compound; symmetry; lab value; functional; volume [Å³/atom]
Zn3SeO6; R-3, No. 148; -; r2SCAN+rVV10; 10
NaAlSiTeSe2S; P1, No. 1; -; r2SCAN+rVV10; 27
Cu3HfTa3O12; R3c, No. 161; -; r²SCAN; 12
double perovskite Ca2AlNbO6; -; -; r²SCAN; 11
NbSeS; P321; -; rev-vdW-DF2; 21
LaGaTe2; R-3m, No. 166; -; r²SCAN; 35
Mn(OH)F; P-3m1, No. 164; -; r2SCAN+U+rVV10; 10
In4TiS4; P21/c, No. 14; -; r2SCAN+rVV10; 27
CaGe(BO3)2; R-3c; -; r²SCAN; 10
Sc3Hf3Ru8Bi2; Pm-3m, No. 221; -; GGA-PBEsol; 16
Ca5Zn7Mo6O30; P1, No. 1; -; r²SCAN; 13
K4Li3Tl2Ga3F18; P-3m1, No. 164; -; r²SCAN; 13
PtGe2; Pa-3, No. 205; PtGe2 (Pnnm): volume = 17.39 Å³/atom (diffraction); r²SCAN; 19
Cr5B6; Cmmm; -; r²SCAN; 8
Mg23RuMo8O48; R3, No. 146; -; HSE; 10
Bi2O3; P42/nmc; Bi2O3 (P-421c): volume = 16.88 Å³/atom (diffraction); r²SCAN; 17